DFT results

DFT-r2SCAN run on EuIr2Si2 in I4/mmm, (105) surface finished: work function = 3.3 eV
r²SCAN, with independent particles run on tetragonal MgFeP in P4/nmm finished: film's extinction coefficient k at 193 nm = 2.24, film's refractive index n at 193 nm = 1.93, thickness for an optical density of 3 at 193 nm = 47 nm
r²SCAN, from the optical spectrum run on Ca5CuPb3 in P63/mcm finished: plasma energy of the free electrons = 2.32 eV
DFT-r2SCAN run on Y6IrSe5 in C2/m finished: density = 6.27 g/cm³, energy above competing phases = -61 meV/atom, cohesive energy = 5.60 eV/atom, states at Fermi level = 0.58 per eV per atom
r²SCAN+rVV10 run on alpha-GeSe in Pnma finished: volume = 24 Å³ per atom [experimental value: volume = 22.91 Å³/atom (diffraction)]
r²SCAN+rVV10 run on tetragonal MgCdBe₂Se₄ in I4̄2m finished: volume = 22 Å³ per atom
r²SCANh run on Ba(BrO3)2 in Fdd2 finished: calculated least direct gap = 6.12 eV, calculated band gap with spin-orbit coupling = 5.97 eV, density = 4.03 g/cm³, energy above competing phases = 176 meV/atom
PBEsol, with HSE06's band energies run on zinc-blende BeS in F-43m finished: momentum relaxation time of holes = 62 fs, hole mobility from full matrix elements, along the best axis = 140 cm²/(V s), size of the Seebeck coefficient with 10¹⁸ holes per cm³, by that model = 490 μV/K, holes' density-of-states mass on HSE06's bands = 1.37 mₑ, weighted electron mobility, the mobility times the density-of-states mass to the power 3/2 = 440 cm²/(V s), weighted hole mobility, the mobility times the density-of-states mass to the power 3/2 = 230 cm²/(V s)
DFT-r2SCAN run on ScCuIn in P63/mmc finished: volume = 19 Å³ per atom
DFT-HSE06 run on B3 magnesium sulfide finished: calculated least direct gap = 4.55 eV
r²SCAN+rVV10 run on tetragonal CuAl₂AsSe₂ in I4̄m2 finished: volume = 22 Å³ per atom
DFT-r2SCAN run on rhombohedral ScNbC₂ in R3̄m finished: volume = 12 Å³ per atom
DFT-PBEsol run on hexagonal LaPd₅ in P6/mmm, (112̄2)-oriented surface finished: work function = 4.3 eV
r²SCAN+DMFT at 600 K with a fixed double counting, paramagnetic, from the conductivity under 0.5 eV run on tetragonal TbFe₂B₂ in I4/mmm finished: plasma energy of the conductivity under 0.5 eV by DMFT = 4.23 eV
DFT-r2SCAN run on MgZnTi2O6 in R3 finished: formation energy = -3.0 eV per atom
DFT-r2SCAN run on orthorhombic BaCdO₂ in Pnma finished: formation energy = -2.1 eV per atom
strained cells' levels (r²SCAN, without spin-orbit coupling) run on PbIn2S4 in Pnma finished: electrons' deformation potential = 2.3 eV
DFT-r2SCAN run on Ni2In-type dicobalt germanide finished: volume = 12 Å³ per atom
the Bethe-Salpeter equation for an X-ray absorption spectrum (on r²SCAN's bands) run on orthorhombic trifluoroiodomethane (CIF₃) in Cmce finished: cross-section at the first peak of the C K edge by the Bethe-Salpeter equation = 5.30 Mb
Boltzmann equation in the hybrid HSE06 run on rhombohedral CdAl₁₀O₁₆ in R3m finished: share of the lattice thermal conductivity that is tunnelling between modes at 300 K by the Boltzmann equation in HSE06 = 12.08 %, ratio of the best direction's lattice thermal conductivity to the worst's at 300 K by the Boltzmann equation in HSE06 = 1.22, lattice thermal conductivity in its worst direction at 300 K by the Boltzmann equation in HSE06 = 9.47 W/(m K), mean width of the phonons, as a share of their frequency, at 300 K by the Boltzmann equation in HSE06 = 1.24 %, mean lattice thermal conductivity in HSE06 at 300 K = 10.2 W/(m K)
r²SCAN+rVV10 run on Sr3(SH)4S in P-3m1 finished: formation energy = -1.3 eV per atom
DFT-HSE06 run on trigonal PbSnO₄ in P3₁21 finished: calculated band gap = 2.2 eV
DFT-r2SCAN run on tetragonal FePt₂ in I4/mmm finished: ratio of the second-greatest to the greatest of the three principal plasma energies = 1, share of sunlight that a flat surface absorbs = 30 %, transmittance of daylight through a film 10 nm thick = 17 %, plasmonic quality −ε1/ε2 at 800 nm = 0.209, reflectance at 800 nm = 69 %, contrast of the reflectance between polarisations at 800 nm = 10 points
DFT-r2SCAN run on 2H delafossite silver aluminate, temperature: 300, carriers: electrons, doping: 19 finished: ratio of the best axis's peak power factor with electrons at 300 K by AMSET to the worst axis's at that doping = 3.7, peak figure of merit with electrons at 300 K for an assumed lattice = 0.13, electrons' deformation potential = 7.1 eV, electronic permittivity, as AMSET was given it = 5.3, static permittivity, as AMSET was given it = 10.0